First-principles data

ZrScN [P-6m2] by HSE06 -> volume 15.8 Å³/atom
K4HClBr2 [P2/m] by r2SCAN+D4 -> volume 31.7 Å³/atom
Pt3Rb2Se4 [Fmmm] by LDA -> volume 25.3 Å³/atom
NiPd2 [I4/mmm], +3% strain applied along the [001] axis by PBEsol -> volume 13.4 Å³/atom
NbCsNa2O4 [I-42m] by PET-OMAD-S (machine-learned potential) -> volume 17.7 Å³/atom
Ru2PtAl3 [Cmmm] by HSE03 -> volume 13.4 Å³/atom
WTi [Fd-3m] by HSE06 -> volume 16.0 Å³/atom
BaAcO2I [I4mm] by MACE-MPA-0 (machine-learned potential) -> volume 28.0 Å³/atom
Ag2CdSnS2Se2 [Fmm2] by HSE06 -> volume 26.5 Å³/atom
IrOsSrSe6 [P312] by OFR2 -> volume 23.5 Å³/atom
Al3Ga2InSb6 [P3m1], (11-20) in-plane biaxial strain of -1% by r2SCAN+SOC -> volume 29.7 Å³/atom
BeSe [P4_2/mnm], -1% strain applied along the [001] axis by PET-MAD-S 1.6 (machine-learned potential) -> volume 17.9 Å³/atom
Al2GaP3 [I-4m2], at p = 2 GPa by PBEsol -> volume 19.9 Å³/atom
AlNi2Pt2Co4Si3 [Fmm2] by PET-OMat-S (machine-learned potential) -> volume 13.4 Å³/atom
Zn3Be2Se5 [R3m] by LDA -> volume 19.7 Å³/atom
Cd5ZnS4Se2 [Cm] by PET-OMat-S (machine-learned potential) -> volume 26.3 Å³/atom
Mn6Zn2CN [Fm-3m] by MACE-MPA-0 (machine-learned potential) -> volume 11.6 Å³/atom
Be2CaP2 [P-3m1] by PET-OMAD-S (machine-learned potential) -> volume 15.6 Å³/atom
Cu3Ag [Pmmm] by PBEsol -> volume 12.7 Å³/atom
Ir4AlSc3 [Im-3m] by PET-OMAD-S (machine-learned potential) -> volume 15.4 Å³/atom
EuGe2-type BaSi2 by OFR2 -> volume 24.9 Å³/atom [measured: volume = 25.20 Å³/atom (diffraction)]
Zn4SSe2Te [I-42m], -1% strain applied along the [001] axis by PET-OMAD-S (machine-learned potential) -> volume 22.7 Å³/atom
Al4AgNi2Co [P4/mmm] by rev-vdW-DF2 -> volume 12.9 Å³/atom
CuIn5 [P4/mmm] by HSE06 -> volume 23.7 Å³/atom
PtCuCaSi2 [I-4m2] by r2SCAN -> volume 16.7 Å³/atom
Mg2Si2PSbAs2 [C2], (001) in-plane biaxial strain of +3% by r2SCAN -> volume 25.1 Å³/atom
LiAgAl2Se3Te [P1] by PET-OMAD-S (machine-learned potential) -> volume 24.8 Å³/atom
NiRh2MgC [P4/mmm], (110) in-plane biaxial strain of -2.4% by LDA -> volume 11.7 Å³/atom
W2HfO8 [P-3m1], (0001) in-plane biaxial strain of +1.6% by rVV10 (remark: doubtful: it relaxed to a cell whose proportions differ from the given one's by over 8%) -> volume 15.3 Å³/atom
La2MgGeO6 [R-3], +1% strain applied along the [11-20] axis by HSE06 -> volume 11.7 Å³/atom
Ga4Mo2Ti5Hf [C2/m] by r2SCAN -> volume 16.1 Å³/atom
Pd8NbHf3 [Immm] by PET-MAD-S 1.6 (machine-learned potential) -> volume 16.5 Å³/atom